First-principles data

Na2SrO2 [P-3m1]
functional: GGA-PBEsol
lattice constant a: 3.741 Å
lattice constant c: 6.175 Å
density: 3.674 g/cm³
mean distance to the nearest neighbour: 2.377 Å
mean distance from Na to its 7 nearest neighbours: 2.503 Å

Zr2P2O [C2/m, No. 12], -2% isotropic strain within the (100) plane
functional: r²SCAN
lattice constant a: 11.63 Å
lattice constant b: 5.131 Å
lattice constant c: 6.967 Å
density: 4.697 g/cm³
mean distance to the nearest neighbour: 2.263 Å
shortest distance from O to its first shell of neighbours: 2.042 Å

rhombohedral KNbO3 [R3m]
functional: r²SCAN
lattice constant a: 5.681 Å
lattice constant c: 6.984 Å
density: 4.594 g/cm³
mean distance to the nearest neighbour: 2.067 Å
mean distance from K to its 12 nearest neighbours: 2.846 Å
observed: KNbO3 (orthorhombic, Amm2): density = 4.617 g/cm³

V5Pb [Cmmm, No. 65]
functional: GGA-PBEsol
lattice constant a: 4.384 Å
lattice constant b: 12.47 Å
lattice constant c: 3.189 Å
density: 8.802 g/cm³
mean distance to the nearest neighbour: 2.525 Å

Pd7In [I4/mmm, No. 139]
functional: r²SCAN
lattice constant a: 3.940 Å
lattice constant c: 15.89 Å
density: 11.57 g/cm³
mean distance to the nearest neighbour: 2.781 Å
shortest distance from Pd to its first shell of neighbours: 2.779 Å
longest distance from Pd to its first shell of neighbours: 2.812 Å

NaAlSe2 [C2, No. 5]
functional: r²SCAN
lattice constant a: 6.006 Å
lattice constant b: 14.17 Å
lattice constant c: 6.938 Å
density: 2.339 g/cm³
mean distance to the nearest neighbour: 2.530 Å
β of the conventional cell: 90.20 °

ZrO2 [P4_2/nmc, No. 137]
functional: r²SCAN
lattice constant a: 3.601 Å
lattice constant c: 5.228 Å
density: 6.036 g/cm³
mean distance to the nearest neighbour: 2.074 Å
shortest distance from Zr to its first shell of neighbours: 2.074 Å
longest distance from Zr to its first shell of neighbours: 2.074 Å
observed: a = 5.11 Å (tetragonal, face-centred fluorite-type cell), density = 6.1 g/cm³ (tetragonal, theoretical density)

In4PAsSb2 [Pmm2], at 6 GPa
functional: r²SCAN
lattice constant a: 4.317 Å
lattice constant b: 4.317 Å
lattice constant c: 12.11 Å
density: 5.949 g/cm³
mean distance to the nearest neighbour: 2.615 Å
shortest distance from In to its first shell of neighbours: 2.532 Å

TaRuPtNi [Pmmm, No. 47]
functional: r²SCAN
lattice constant a: 3.719 Å
lattice constant b: 3.784 Å
lattice constant c: 3.992 Å
density: 15.84 g/cm³
mean distance to the nearest neighbour: 2.653 Å

NbAsS [Immm, No. 71], uniaxial strain ε = -3% along [001]
functional: GGA-PBEsol
lattice constant a: 3.522 Å
lattice constant b: 4.992 Å
lattice constant c: 11.51 Å
density: 6.563 g/cm³
mean distance to the nearest neighbour: 2.510 Å
shortest distance from S to its first shell of neighbours: 2.536 Å

Cs2KAlCl6 [Fm-3m, No. 225]
functional: r²SCAN
lattice constant a: 10.64 Å
density: 2.999 g/cm³
mean distance to the nearest neighbour: 2.690 Å

CaMgSeS [Amm2, No. 38], uniaxial strain ε = -1.2% along [010]
functional: HSE
lattice constant a: 5.662 Å
lattice constant b: 4.123 Å
lattice constant c: 16.31 Å
density: 3.060 g/cm³
mean distance to the nearest neighbour: 2.585 Å
shortest distance from Ca to its first shell of neighbours: 2.740 Å

BaCaAu2Ag2 [P-3m1, No. 164]
functional: r²SCAN
lattice constant a: 4.787 Å
lattice constant c: 7.774 Å
density: 8.472 g/cm³
mean distance to the nearest neighbour: 2.967 Å

MgHg4SeTe4 [Imm2, No. 44], at p = 1 GPa
functional: r²SCAN
lattice constant a: 4.557 Å
lattice constant b: 4.561 Å
lattice constant c: 31.67 Å
density: 7.143 g/cm³
mean distance to the nearest neighbour: 2.753 Å
shortest distance from Hg to its first shell of neighbours: 2.713 Å

Hf2GaSb3 [P-4m2, No. 115], at p = 4.5 GPa
functional: r²SCAN
lattice constant a: 3.855 Å
lattice constant c: 8.572 Å
density: 10.32 g/cm³
mean distance to the nearest neighbour: 2.862 Å
shortest distance from Hf to its first shell of neighbours: 2.930 Å
longest distance from Hf to its first shell of neighbours: 3.041 Å
observed: Hf2GaSb3 (P-4m2) at ambient pressure: a = 3.898, c = 8.627 Å (X-ray powder diffraction)

MgMoN2 [P6_3/mmc, No. 194], uniaxial strain ε = +1.6% along [11-20]
functional: r²SCAN
lattice constant a: 2.913 Å
lattice constant c: 10.50 Å
density: 6.317 g/cm³
mean distance to the nearest neighbour: 2.119 Å
shortest distance from N to its first shell of neighbours: 2.112 Å
longest distance from N to its first shell of neighbours: 2.161 Å
observed: unstrained MgMoN2 (P63/mmc): a = 2.924 Å (powder XRD)